{"compound": "Ga2O3", "space_group": "P-1", "system": "neutral O vacancy (site 2 of 3), 30-atom cell", "method": "DFT-PBE", "mean radial shift ⟨Δr⟩ of the defect's first neighbours (negative if inward) [angstrom]": -0.029, "maximum host-atom displacement [angstrom]": 0.358}
{"compound": "ordered Si0.5Ge0.25Sn0.25", "space_group": "Cm", "method": "DFT-PBEsol", "formation energy from the elements [eV per atom]": 0.09}
{"compound": "SnTi2S6", "space_group": "P-3m1", "system": "Bi substituting for S (site 1 of 3), 16.7% Bi", "method": "MS2", "remark": "doubtful", "M_tot per cell [Bohr magnetons]": 0.144, "largest on-site spin moment [Bohr magnetons]": 0.103}
{"compound": "C3Ge2Si3(110)", "space_group": "Fmm2", "system": "thickness t = 7.1 Å", "method": "vdW-DF-cx", "E_vac − EF [eV]": 4.74}
{"compound": "CHf3N4Nb2", "space_group": "R-3m", "system": "neutral vacant Nb site (Va_Nb), periodic cell with 40 atoms", "method": "DFT-PBEsol", "mean radial shift ⟨Δr⟩ of the defect's first neighbours (negative if inward) [angstrom]": 0.027, "maximum host-atom displacement [angstrom]": 0.113}
{"compound": "ordered Zn0.5Cd0.5SiBi2", "space_group": "I-4", "method": "SevenNet-0 (machine-learned potential)", "isotropic aggregate VS [km/s]": 0.936, "ΘD (elastic) [K]": 98.49}
{"compound": "ordered W0.5Mo0.5S1.5Se0.5", "space_group": "P3m1", "method": "r2SCAN+D3(BJ)-ATM", "computed largest energy gap near the Fermi level [eV]": 0.720, "computed HOMO-LUMO gap [eV]": 0.720}
{"compound": "NbO4W", "space_group": "Cmmm", "method": "DFT-PBE", "min. optical phonon freq. at Γ (imag. as negative) [cm⁻¹]": 134.6}
{"compound": "ZrRuP", "space_group": "Pnma", "method": "DFT (LDA)", "DOS within ~0.4 eV of EF [states/eV per atom]": 0.554}
{"compound": "Se2Sn3Te", "space_group": "P-3m1", "method": "DFT-r2SCAN", "V/N [Å³ per atom]": 28.9}
{"compound": "CdLi2S4Sn", "space_group": "Pmn21", "method": "DFT-PBEsol", "static dielectric constant ε0": 8.0}
{"compound": "Al4As3Sb", "space_group": "Cm", "system": "(010) surface, 4.1 Å film", "method": "HSE06@PBE", "computed energy gap [eV]": 2.44}
{"compound": "ordered Sn0.5Si0.5C", "space_group": "P3m1", "system": "neutral C-on-Si antisite defect (C_Si) (site 1 of 3), 36 atoms per supercell, pure elements as reference", "method": "RPBE", "remark": "doubtful: it includes the strain energy of another functional's geometry", "E_f [eV]": 4.40}
{"compound": "ferroelectric lithium niobate(11-20)", "space_group": "R3c", "system": "thickness t = 5.1 Å", "method": "DFT-PBE", "EA [eV]": 2.69, "observed": "LiNbO3 (R3c): electron affinity 1.5 eV"}
{"compound": "WMoSe4", "space_group": "C2/m", "system": "sheet, 2 layers", "method": "r2SCAN+rVV10", "EA [eV]": 3.93}
{"compound": "C2SiTi", "space_group": "P3m1", "system": "Ta substituting for Ti (Ta_Ti) (site 3 of 4), sublattice concentration 1/12", "method": "DFT-PBEsol", "remark": "doubtful", "M_tot per cell [Bohr magnetons]": 0.106, "largest on-site spin moment [Bohr magnetons]": 0.013}
{"compound": "IrTe2", "space_group": "C2/m", "method": "DFT-PBEsol", "computed energy gap [eV]": 0.00, "observed": "band gap 0 eV (a metal, no gap)"}
{"compound": "ordered MoS0.5SeTe0.5", "space_group": "P21/m", "method": "PET-MAD-S 1.6+D3(BJ) (machine-learned potential)", "bulk modulus [GPa]": 35}
{"compound": "ordered Hf0.5Zr0.5STe", "space_group": "Pm", "system": "nanosheet, 2L", "method": "optB88-vdW", "DOS within ~0.2 eV of EF [states/eV per atom]": 0.153}
{"compound": "As2CoNi", "space_group": "P-3m1", "method": "DFT-PBE", "remark": "doubtful", "formation energy from the elements [eV per atom]": -0.27}
{"compound": "AsB3BiSb", "space_group": "P3m1", "method": "DFT-PBE", "computed energy gap [eV]": 0.47}
{"compound": "AsGaInN(11-20)", "space_group": "P3m1", "system": "thickness t = 7.5 Å", "method": "PBE+D3(BJ)", "EA [eV]": 4.36}
{"compound": "ordered AlAs0.5Sb0.5", "space_group": "P-4m2", "method": "HSEsol", "computed energy gap [eV]": 1.79}
{"compound": "ordered Mg0.25Zn0.75O", "space_group": "Cmc21", "method": "DFT-r2SCAN", "effective mass of electrons [m₀]": 0.25}